Crystal & Symmetry & Case & Functional & Remark & Result & observed \\
\hline
LaPt2Ge(1 0 0) surface & #63 & 10.2 Å film & DFT (PBEsol) & - & density of states within about 0.2 eV of the Fermi energy 0.554 states/eV per atom & - \\
ordered InSe0.75S0.25 & #25 & S(Se)[0] (site 3 of 3), 32-atom cell, from the pure elements & r2SCAN+D3(BJ) & - & E_f -0.2 eV & - \\
Pt3AuZn4(1 1 0) surface & #123 & 8.1 Å film & r2SCAN meta-GGA & - & density of states within about 0.2 eV of the Fermi energy 0.352 states/eV per atom & - \\
AuCu & #51 & Pd(Au), 1 in 16 & SG4 & - & density of states within about 0.4 eV of the Fermi energy 0.290 states/eV per atom & - \\
BaInTaO5 & C2/c & - & HSE06 hybrid DFT & - & calculated widest gap in the density of states around EF 4.269 eV; calculated E_gap (HOMO-LUMO) 4.269 eV & - \\
GaAl2PSb2 & #8 & Te(P), 1 in 6 & PET-MAD-S 1.6 (machine-learned potential) & - & ΔE_sub 0.4 eV & - \\
ScNiP & #62 & - & vdW-DF3-opt2 & - & density of states within about 0.4 eV of the Fermi energy 0.281 states/eV per atom & - \\
MgV4GaC2 & #187 & - & HSE06 hybrid DFT & - & density of states within about 0.4 eV of the Fermi energy 0.422 states/eV per atom & - \\
Ag4Cd2SiGeS4Se4 & #38 & - & HSE06 hybrid DFT & - & calculated energy band gap 1.4 eV & - \\
IrCuB & #43 & Cu(i)[0], 24-atom cell & HSE06 hybrid DFT & - & density of states within about 0.4 eV of the Fermi energy 0.179 states/eV per atom & - \\
SnO2 (tin dioxide) & #194 & - & MS2 & - & atomic volume 29 Å^3/atom & SnO2 (P42/mnm): volume = 11.97 Å³/atom (diffraction) \\
Y3PtAu2In3 & P-62m & - & MACE-MPA-0 (machine-learned potential) & - & minimum optical phonon frequency ω_min at the Γ point (imaginary modes negative) 60.41 1/cm & - \\
In7N2P3As2 & #8 & - & MACE-MPA-0 (machine-learned potential) & - & incompressibility 69 GPa & - \\
MgRh2Al & #123 & - & vdW-DF3-opt1 & - & density of states within about 0.2 eV of the Fermi energy 0.290 states/eV per atom; average band velocity magnitude at EF 7.243 10⁵ m/s & - \\
WCu4Al3 & - & (110) film, about 8 Å thick, with Pt for the outermost Al & DFT (PBEsol) & - & calculated energy band gap 0.0 eV & - \\
A15 niobium-germanium & - & Rh(Ge), 1 in 8 & DFT (PBEsol) & - & density of states within about 0.4 eV of the Fermi energy 0.987 states/eV per atom & - \\
CaScAuSe3 & #11 & K(Ca), 1 in 4 & r2SCAN meta-GGA & - & ΔE_sub 1.7 eV & - \\
1T-hafnium diselenide & - & - & rVV10 & - & calculated widest gap in the density of states around EF 0.416 eV; calculated E_gap (HOMO-LUMO) 0.416 eV & band gap = 1.13 eV (n-type) \\
Zr3Pt3Al2Ga & #38 & - & optB88-vdW & - & density of states within about 0.4 eV of the Fermi energy 0.423 states/eV per atom & - \\
Cs2TeCl4I2 & I4/mmm & - & DFT (PBEsol) & - & strong-absorption onset (α = 10 μm⁻¹) 2.092 eV; reflectivity at 589 nm 30.31 %; refractive index at 589 nm 3.362; optical extinction coefficient at a wavelength of 589 nm 0.520; refractive index at 193 nm 2.226; optical extinction coefficient at a wavelength of 193 nm 0.728 & - \\
Mg6InGa5(0 1 0) surface & #12 & 19.3 Å film & DFT-LDA & doubtful: it includes the strain energy of another functional's geometry & surface energy γ 0.9 J/m^2 & - \\
lithium azide (LiN3) & #12 & (0 1 0) surface plane, 11.5 Å film & PBEsol+D3(BJ) & doubtful: it includes the strain energy of another functional's geometry & surface energy γ 0.4 J/m^2 & - \\
NiCu5(0 1 0) surface & #38 & 6.3 Å film & r2SCAN meta-GGA & - & density of states within about 0.2 eV of the Fermi energy 0.413 states/eV per atom & - \\
Hf2MnFe3 & #166 & - & DFT (PBEsol) & - & density of states within about 0.4 eV of the Fermi energy 1.011 states/eV per atom; spin polarization near the Fermi level 6.55 %; largest atomic spin magnetic moment 1.587 μB & - \\